EuZn7Ni8(CN)32 (P-42m) by r²SCAN (remark: the magnetic order is undecided) => maximum local magnetic moment 6.59 Bohr magnetons, Js 0.06 T, energy of the lowest non-ferromagnetic order relative to the ferromagnetic state 0.0 meV per magnetic atom
VTi4Th2Ca2RbO16 (P-1) by r²SCAN => maximum local magnetic moment 1.37 Bohr magnetons, Js 0.00 T, energy of the lowest non-ferromagnetic order relative to the ferromagnetic state -10 meV per magnetic atom
Hg6EuP16Se (P1) by r²SCAN+rVV10 (remark: the magnetic order is undecided) => maximum local magnetic moment 6.81 Bohr magnetons, Js 0.16 T, energy of the lowest non-ferromagnetic order relative to the ferromagnetic state 0.0 meV per magnetic atom
cobalt telluride (CoTe3) (Im-3) by r²SCAN => maximum local magnetic moment 1.54 Bohr magnetons, Js 0.16 T, magnitude of the spin polarization at the Fermi level 98 %, energy of the lowest non-ferromagnetic order relative to the ferromagnetic state 55 meV per magnetic atom
Mn3NiCuLiO8 (P2_13) by r²SCAN+U => maximum local magnetic moment 2.76 Bohr magnetons, Js 0.59 T, energy of the lowest non-ferromagnetic order relative to the ferromagnetic state -19 meV per magnetic atom
CoOsAl2 intermetallic (Fm-3m) by r²SCAN => maximum local magnetic moment 0.67 Bohr magnetons, Js 0.00 T, magnitude of the spin polarization at the Fermi level 0.00 %, energy of the lowest non-ferromagnetic order relative to the ferromagnetic state -12 meV per magnetic atom
HfFeSb (F-43m) by r²SCAN => maximum local magnetic moment 1.52 Bohr magnetons, Js 0.20 T, magnitude of the spin polarization at the Fermi level 100 %, energy of the lowest non-ferromagnetic order relative to the ferromagnetic state 23 meV per magnetic atom
titanium cobalt silicide (Ti8Co15Si8) (F-43m) by r²SCAN => maximum local magnetic moment 1.21 Bohr magnetons, Js 0.41 T, magnitude of the spin polarization at the Fermi level 100 %, energy of the lowest non-ferromagnetic order relative to the ferromagnetic state 63 meV per magnetic atom
perovskite CrInO3 by r²SCAN+U => maximum local magnetic moment 2.41 Bohr magnetons, Js 0.00 T, energy of the lowest non-ferromagnetic order relative to the ferromagnetic state -17 meV per magnetic atom [experiment: ordered moment = 2.5 μB (for Cr, at 1.5 K, by neutron diffraction, on a polycrystal)]
barium oxide (Ba2O) (Ibam) by r²SCAN+rVV10 (remark: the magnetic order is undecided) => maximum local magnetic moment 0.01 Bohr magnetons, Js 0.02 T, magnitude of the spin polarization at the Fermi level 20 %
cobalt platinum silicide (Co5Pt6Si) (P4/mmm) by r²SCAN (remark: the magnetic order is undecided) => maximum local magnetic moment 2.22 Bohr magnetons, Js 0.86 T, magnitude of the spin polarization at the Fermi level 50 %, energy of the lowest non-ferromagnetic order relative to the ferromagnetic state 2.6 meV per magnetic atom
beryllium cobalt oxide (BeCo23O24) (P1) by HSE (remark: the magnetic order is undecided) => maximum local magnetic moment 2.48 Bohr magnetons, Js 0.06 T, energy of the lowest non-ferromagnetic order relative to the ferromagnetic state -55 meV per magnetic atom
Sr19O22 (P4/mmm) by r²SCAN (remark: the magnetic order is undecided) => maximum local magnetic moment 0.29 Bohr magnetons, Js 0.03 T, energy of the lowest non-ferromagnetic order relative to the ferromagnetic state 0.0 meV per magnetic atom
V17Fe3Sb16 (P2) by r²SCAN => maximum local magnetic moment 3.00 Bohr magnetons, Js 0.00 T, magnitude of the spin polarization at the Fermi level 0.00 %
FeYSb2O6 (P-31c) by r²SCAN+U => maximum local magnetic moment 4.01 Bohr magnetons, Js 0.00 T, energy of the lowest non-ferromagnetic order relative to the ferromagnetic state -7 meV per magnetic atom
Fe5Mn2OF2 (P2/m) by r²SCAN (remark: the magnetic order is undecided) => maximum local magnetic moment 4.15 Bohr magnetons, Js 1.26 T, magnitude of the spin polarization at the Fermi level 45 %, energy of the lowest non-ferromagnetic order relative to the ferromagnetic state -8 meV per magnetic atom
Co15Ga16Sn intermetallic (Fm-3m) by r²SCAN (remark: the magnetic order is undecided) => maximum local magnetic moment 1.10 Bohr magnetons, Js 0.04 T, magnitude of the spin polarization at the Fermi level 3 %, energy of the lowest non-ferromagnetic order relative to the ferromagnetic state -7 meV per magnetic atom
ZrTiCo2 intermetallic (Fm-3m) by r²SCAN => maximum local magnetic moment 1.47 Bohr magnetons, Js 0.36 T, magnitude of the spin polarization at the Fermi level 54 %, energy of the lowest non-ferromagnetic order relative to the ferromagnetic state 22 meV per magnetic atom
FeCo4Al intermetallic (C2/m) by r²SCAN => maximum local magnetic moment 2.99 Bohr magnetons, Js 1.65 T, magnitude of the spin polarization at the Fermi level 60 %, energy of the lowest non-ferromagnetic order relative to the ferromagnetic state 58 meV per magnetic atom
Sc30MnGdTe16S32 (Pmm2) by r²SCAN+rVV10 (remark: the magnetic order is undecided) => maximum local magnetic moment 6.97 Bohr magnetons, Js 0.06 T, energy of the lowest non-ferromagnetic order relative to the ferromagnetic state -1 meV per magnetic atom
Rb2Ti3InBi4 (R-3m) by r²SCAN+rVV10 (remark: the magnetic order is undecided) => maximum local magnetic moment 0.59 Bohr magnetons, Js 0.08 T, magnitude of the spin polarization at the Fermi level 30 %, energy of the lowest non-ferromagnetic order relative to the ferromagnetic state 1 meV per magnetic atom
La2Mn2Ni15 intermetallic (R-3m) by r²SCAN => maximum local magnetic moment 3.68 Bohr magnetons, Js 0.69 T, magnitude of the spin polarization at the Fermi level 58 %, energy of the lowest non-ferromagnetic order relative to the ferromagnetic state 9 meV per magnetic atom
Sc2FeNi3Li2O8 (C2) by r²SCAN+U (remark: the magnetic order is undecided) => maximum local magnetic moment 3.40 Bohr magnetons, Js 0.15 T, energy of the lowest non-ferromagnetic order relative to the ferromagnetic state -108 meV per magnetic atom
strontium manganese oxide (Sr3Mn2O8) (R-3m) by r²SCAN+rVV10 => maximum local magnetic moment 1.43 Bohr magnetons, Js 0.00 T, energy of the lowest non-ferromagnetic order relative to the ferromagnetic state -6 meV per magnetic atom
calcium titanium oxide (CaTi4O6) (Cmcm) by r²SCAN => maximum local magnetic moment 0.40 Bohr magnetons, Js 0.00 T, magnitude of the spin polarization at the Fermi level 0.00 %, energy of the lowest non-ferromagnetic order relative to the ferromagnetic state -11 meV per magnetic atom
CsPt50 (I4/m) by r²SCAN (remark: the magnetic order is undecided) => maximum local magnetic moment 0.29 Bohr magnetons, Js 0.18 T, magnitude of the spin polarization at the Fermi level 14 %, energy of the lowest non-ferromagnetic order relative to the ferromagnetic state 1 meV per magnetic atom
molybdenum nickel carbide (Mo3Ni3C) (Fd-3m) by r²SCAN (remark: the magnetic order is undecided) => maximum local magnetic moment 0.20 Bohr magnetons, Js 0.10 T, magnitude of the spin polarization at the Fermi level 15 %, energy of the lowest non-ferromagnetic order relative to the ferromagnetic state 1 meV per magnetic atom
Mn3Co3Bi2 (P-6m2) by r²SCAN => maximum local magnetic moment 3.92 Bohr magnetons, Js 0.00 T, magnitude of the spin polarization at the Fermi level 0.00 %, energy of the lowest non-ferromagnetic order relative to the ferromagnetic state -12 meV per magnetic atom
platinum titanium vanadium oxide (PtTi16V7O40) (P-1) by r²SCAN+U (remark: the magnetic order is undecided) => maximum local magnetic moment 2.03 Bohr magnetons, Js 0.05 T, energy of the lowest non-ferromagnetic order relative to the ferromagnetic state -3 meV per magnetic atom
praseodymium neodymium germanide (Pr3Nd2Ge3) (P6_3/mcm) by r²SCAN (remark: 4f moments left out; the magnetic order is undecided) => maximum local magnetic moment 0.08 Bohr magnetons, Js 0.04 T, magnitude of the spin polarization at the Fermi level 4 %, energy of the lowest non-ferromagnetic order relative to the ferromagnetic state 1 meV per magnetic atom
Fe3Na3Te2O12 (Ia-3d) by r²SCAN+rVV10 (remark: the magnetic order is undecided) => maximum local magnetic moment 3.66 Bohr magnetons, Js 0.00 T, energy of the lowest non-ferromagnetic order relative to the ferromagnetic state -52 meV per magnetic atom
Mg2Cu8GdKSi4Te4Se12 (Pm) by r²SCAN (remark: the magnetic order is undecided) => maximum local magnetic moment 6.99 Bohr magnetons, Js 0.11 T, energy of the lowest non-ferromagnetic order relative to the ferromagnetic state -1 meV per magnetic atom